In2GaAlO6 in R-3 was studied in DFT (PBEsol), where its bulk modulus equals 158 GPa.

Within PBE+rVV10L, a nanosheet of W3MoSTe7 in Pm (1 monolayer) is found to have a density of states within about 0.2 eV of the Fermi level of 0.266 states/eV per atom.

Ag3O4 in P21/c was studied in RPBE (remark: doubtful), where its density of states within about 0.4 eV of the Fermi level equals 0.415 states/eV per atom.

Within TPSS, a neutral Si monovacancy (site 1 of 2) in ordered Ge0.25Si0.75O2 in P2/m (vs. pure elements, 48 atoms/cell) (remark: doubtful: it includes the strain energy of another functional's geometry) is found to have a defect formation energy of 14.46 eV.

1T-HfSe2 in P-3m1 was studied in LDA (VWN), where its computed band gap equals 0.34 eV. In experiments on HfSe2 (P-3m1), the band gap is 1.1 eV.

Within DFT (PBE), In at the Pt position in 1T-PtSe2 (doped at 1 in 9, biaxially strained by +2.4% in the (0001) plane) is found to have a density of states within about 0.4 eV of the Fermi level of 0.311 states/eV per atom.

Within DFT-LDA, a neutral Mn vacancy (next to 3 Se and 3 Te) in Mn3SeTe2 in P-3m1 (24-atom cell, from the pure elements) (remark: doubtful: it includes the strain energy of another functional's geometry) is found to have a defect formation energy of -1.33 eV.

Within DFT (PBEsol), Ti4VN5 in Immm is found to have a density of states within about 0.2 eV of the Fermi level of 0.499 states/eV per atom.